NbP (I41md) by GGA-PBE → stiffness matrix element C44 100.0 GPa, Poisson's ratio (Hill) 0.258, longitudinal sound speed in the polycrystalline material 7.197 km s⁻¹, polycrystalline shear wave velocity 4.109 km s⁻¹, Debye temperature from elastic constants 539.1 K [experimental value: C44 109 GPa (tetragonal non-centrosymmetric, single crystal, 77 K, ultrasound pulse-echo)]
CoNiCu2 (R-3m) by MACE-MPA-0 (machine-learned potential) → volume per atom 11.4 Å^3/atom
Sr2PdTeO6 (I4/m) by PET-OMat-S (machine-learned potential) → volume per atom 13.8 Å^3/atom
MnS (Cmc21), -0.75% uniaxial strain along [100] by GGA-PBE → volume per atom 20.6 Å^3/atom [experimental value: unstrained MnS (F-43m): volume 21.95 Å³/atom (diffraction)]
In3AlN2As2 (R3m) by GGA-PBE → volumetric mass density 5.458 g/cc, mean nearest-neighbor separation 2.289 Å, lattice constant a 3.865 Å, c-axis length 38.76 Å, average N-site bond length (4 nearest neighbors) 2.279 Å
PbSrTi2O6 (Pmm2) by PBEsol0 → calculated band-gap energy 4.58 eV [experimental value: Pb0.5Sr0.5TiO3 (alloy): optical gap 3.55 eV (film)]
Ti6GaPb (P-6m2) by GGA-PBE → Hill-averaged shear modulus GH 20.74 GPa, E_Hill 58.63 GPa, stiffness matrix element C11 136.9 GPa, stiffness matrix element C12 125.4 GPa, stiffness matrix element C13 69.45 GPa, stiffness matrix element C33 212.0 GPa
WMoSe3Te (P3m1), -2.4% uniaxial strain parallel to [0001] by PET-OMAD-S+D3(BJ) (machine-learned potential) → strain-induced change in total energy 3.363 meV atom⁻¹, uniaxial normal stress (compression negative) -2.525 GPa